Computed values

cubic Ra$_2$LuPaO$_6$ (Fm$\bar{3}$m, cubic)
functional: r2SCAN meta-GGA
remark: without LO-TO splitting
top zone-centre optical mode: 756 cm^-1

cotunnite-type SnCl$_2$ (Pnma, orthorhombic)
functional: r2SCAN+rVV10
remark: without LO-TO splitting
top zone-centre optical mode: 254 cm^-1

rock-salt PbTe (Fm-3m)
functional: r2SCAN meta-GGA
remark: without LO-TO splitting
top zone-centre optical mode: 18 cm^-1
measured: highest zone-centre phonon = 31.7 cm⁻¹ (a transverse optical mode, at 300 K)

rhombohedral CsK$_2$Au$_3$Sb$_2$ (R$\bar{3}$m, rhombohedral)
functional: r2SCAN+rVV10
remark: without LO-TO splitting
top zone-centre optical mode: 191 cm^-1

tetragonal Na$_2$CaZrF$_8$ (I$\bar{4}$, tetragonal)
functional: r2SCAN meta-GGA
remark: without LO-TO splitting
top zone-centre optical mode: 522 cm^-1

monoclinic WO$_3$ (Cc, monoclinic)
functional: HSE06 hybrid DFT
remark: without LO-TO splitting
top zone-centre optical mode: 1032 cm^-1

Ca10O(PO4)6 (P-6)
functional: r2SCAN meta-GGA
remark: without LO-TO splitting
top zone-centre optical mode: 1137 cm^-1

alpha-Zn$_2$V$_2$O$_7$ (C2/c, monoclinic)
functional: r2SCAN meta-GGA
remark: without LO-TO splitting
top zone-centre optical mode: 980 cm^-1

KAu2P (P4/nmm)
functional: r2SCAN+rVV10
remark: without LO-TO splitting
top zone-centre optical mode: 307 cm^-1

Rb2(N3)I (P4/mbm)
functional: r2SCAN+rVV10
remark: without LO-TO splitting
top zone-centre optical mode: 2107 cm^-1

Sr2IrNbO6 (I4/m)
functional: r2SCAN+rVV10
remark: without LO-TO splitting
top zone-centre optical mode: 825 cm^-1

TlInS$_2$-III
functional: r2SCAN meta-GGA
remark: without LO-TO splitting
top zone-centre optical mode: 289 cm^-1

Pb2TeSe (R-3m)
functional: r2SCAN+rVV10
remark: without LO-TO splitting
top zone-centre optical mode: 126 cm^-1

defect chalcopyrite ZnGa$_2$Se$_4$
functional: r2SCAN+rVV10
remark: without LO-TO splitting
top zone-centre optical mode: 259 cm^-1
measured: highest zone-centre phonon = 259 cm⁻¹ (room-temperature Raman)

monoclinic KAcO$_2$ (C2/c, monoclinic)
functional: r2SCAN meta-GGA
remark: without LO-TO splitting
top zone-centre optical mode: 459 cm^-1

cubic NaIrS$_2$ (Fd$\bar{3}$m, cubic)
functional: r2SCAN+rVV10
remark: without LO-TO splitting
top zone-centre optical mode: 373 cm^-1

B2O3 (C2)
functional: r2SCAN+rVV10
remark: without LO-TO splitting
top zone-centre optical mode: 1533 cm^-1

cubic PbTiF$_6$ (F$\bar{4}$3m, cubic)
functional: r2SCAN meta-GGA
remark: without LO-TO splitting
top zone-centre optical mode: 621 cm^-1

trigonal Pb$_4$HgTe$_5$ (P3m1, trigonal)
functional: r2SCAN+rVV10
remark: without LO-TO splitting
top zone-centre optical mode: 155 cm^-1

cubic Ca$_3$Bi$_2$Ti$_3$O$_{12}$ (Ia$\bar{3}$d, cubic)
functional: r2SCAN meta-GGA
remark: without LO-TO splitting
top zone-centre optical mode: 797 cm^-1

scheelite-type BaMoO$_4$
functional: r2SCAN meta-GGA
remark: without LO-TO splitting
top zone-centre optical mode: 907 cm^-1
measured: highest zone-centre phonon = 892 cm⁻¹ (spontaneous Raman)

cubic ordered K$_{0.75}$Na$_{0.25}$Cl (Pm$\bar{3}$m, cubic)
functional: r2SCAN meta-GGA
remark: without LO-TO splitting
top zone-centre optical mode: 179 cm^-1

Li2Si6O13 (Aem2)
functional: r2SCAN+rVV10
remark: without LO-TO splitting
top zone-centre optical mode: 1240 cm^-1

monoclinic PmTaO$_4$ (P2$_1$/c, monoclinic)
functional: r2SCAN meta-GGA
remark: without LO-TO splitting
top zone-centre optical mode: 863 cm^-1